First-principles data

1. Ag2ZnPbS4 (silver zinc lead sulfide) (I-4): r2SCAN+rVV10 calculated VBM–CBM gap 0.00 eV
2. Ga3ScO6 (gallium scandium oxide) (R-3): MACE-MPA-0 (machine-learned potential) mean atomic volume 10.9 Å3/atom
3. LiLu2TaO6 (lithium lutetium tantalum oxide) (P21/c): DFT (PBEsol) lowest ω_opt(Γ) (< 0 if imaginary) 53.74 cm⁻¹, ⟨ε∞⟩ 4.537, n_avg (long-wavelength limit, mean over directions) 2.130
4. Ga2NAs (P3m1), +1% biaxial strain in the (0001) plane: hybrid DFT (HSE06) calculated VBM–CBM gap 0.00 eV
5. CdZn4S5 (R3m): Stillinger-Weber (force field) incompressibility 79 GPa
6. CsTiO6Br (P312), cell parameters taken from CsTiO6I: DFT (LDA) (remark: doubtful) ⟨ε∞⟩ 4.265, n_avg (long-wavelength limit, mean over directions) 2.065
7. Ca2PtGaO6 (calcium platinum gallium oxide) (R-3), under 16 GPa: r2SCAN-L density of states N(E) averaged over approximately EF ± 0.2 eV 0.505 states/eV per atom
8. SrCaS2 (strontium calcium sulfide) (P4/mmm), under biaxial strain of +1.5% in the (001) plane: PBEsol on HSE06 bands with spin–orbit coupling spherically averaged electron mobility μn (300 K) 46.71 cm²/Vs, average electron mobility in the strained plane at 300 K 48.41 cm²/Vs, electron mobility μ⊥ (perpendicular to the strained plane, T = 300 K) 43.31 cm²/Vs
9. La4Pd2Zn2BC (I4/mmm): PET-MAD-S 1.6 (machine-learned potential) lowest ω_opt(Γ) (< 0 if imaginary) 26.45 cm⁻¹
10. BaSr3Ag4Sb4 (barium strontium silver antimonide) (C2/m): PET-OMat-S (machine-learned potential) incompressibility 40 GPa
11. WTi2Si6 (C222): DFT (PBEsol) formation energy per atom -0.61 eV atom⁻¹
12. InGaPAs (P3m1), (10-10)-plane biaxial strain: +1.6%, cell clamped out of plane: DFT (r2SCAN) average nearest-neighbor distance 2.497 angstrom, distance from phosphorus to the closest atom in its first coordination shell 2.399 angstrom, longest P–neighbour distance in the first coordination sphere 2.602 angstrom
13. Cs2PdF3Cl (Amm2): DFT (PBEsol) (remark: doubtful: two programs disagree under PBEsol) orientationally averaged effective hole mass (harmonic average) 2.538 m0
14. Zn3In2Te2 (zinc indium telluride) (R-3m), cell parameters taken from Ni3In2Te2: DFT (r2SCAN) average nearest-neighbor distance 2.789 angstrom, average nearest-neighbor distance at the 10-coordinate Zn site 2.803 angstrom
15. Ti2W3C5 (titanium tungsten carbide) (Amm2): DFT (PBEsol) (remark: doubtful) electron-phonon coupling strength λ 1.197, electron mean free path (EMFP) at 300 K 1.227 nm
16. scheelite-type yttrium orthovanadate (I41/a), uniaxial [001] strain of +2%, laterally clamped: DFT (r2SCAN) (remark: without LO-TO splitting) highest optical phonon frequency at Γ 839 cm⁻¹; vs measured: unstrained YVO4 (I41/a): highest zone-centre phonon 829.4 cm⁻¹ (Raman scattering)
17. LaNaOSe (P4/nmm): DFT (LDA) (remark: doubtful) orientationally averaged effective hole mass (harmonic average) 0.629 m0
18. ZnAl4Sb4S (R3m), under +3.38% shear between [0001] and [1-100]: HISS calculated Eg^dir 1.366 eV, strain energy 2.837 meV atom⁻¹, shear stress τ 0.969 GPa
19. Ag2Au2Sn (Cm): DFT (PBEsol) calculated VBM–CBM gap 0.00 eV
20. RuRh3Pt4 intermetallic (P4/mmm): revTPSS density of states N(E) averaged over approximately EF ± 0.2 eV 1.209 states/eV per atom
21. C (Fd-3m), -1.5% uniaxial strain along [110]: DFT (r2SCAN) (remark: without LO-TO splitting) highest optical phonon frequency at Γ 1362 cm⁻¹; vs measured: unstrained C (diamond, Fd-3m): highest zone-centre phonon 1332 cm⁻¹ (single crystal, T2g, Raman)
22. PtNi5 (P-6m2): PET-OMat-S (machine-learned potential) (remark: without LO-TO splitting) highest optical phonon frequency at Γ 282 cm⁻¹
23. Bi2Se2Te (C2/m): DFT (r2SCAN) calculated VBM–CBM gap 1.01 eV; vs measured: Bi2Se2Te (alloy, R-3m): band gap 0.25 eV (ARPES at 10-80 K)
24. Li2Nb2Se3S (P3m1): RPA@r2SCAN formation energy per atom -1.32 eV atom⁻¹
25. Cs6B2S5O (Pm): DFT (r2SCAN) (remark: doubtful) orientationally averaged effective hole mass (harmonic average) 3.486 m0
26. rutile hafnium oxide, under biaxial strain of -1% in the (001) plane: HSEsol calculated Eg^dir 5.561 eV; vs measured: unstrained HfO2 (monoclinic, P21/c): smallest direct gap 5.61 eV (powder, 300 K, diffuse reflectance)
27. ZrV4W intermetallic (F-43m), under 6 GPa: DFT (r2SCAN) (remark: without LO-TO splitting) highest optical phonon frequency at Γ 358 cm⁻¹
28. HfTeS4 (C2/m): OFR2 calculated VBM–CBM gap 1.09 eV
29. RhNi2Al3 intermetallic (P4/mmm): DFT (r2SCAN) mean atomic volume 12.3 Å3/atom
30. Mg4ZnS2Te3 (R3m): hybrid DFT (HSE06) mean atomic volume 28.1 Å3/atom
31. YZrTi2P2 (yttrium zirconium titanium phosphide) (I4mm), cell parameters taken from ScZrTi2P2: PBEsol+U+SOC calculated VBM–CBM gap 0.00 eV
32. KInGe2O6 (C2/c): DFT (r2SCAN) formation energy per atom -1.91 eV atom⁻¹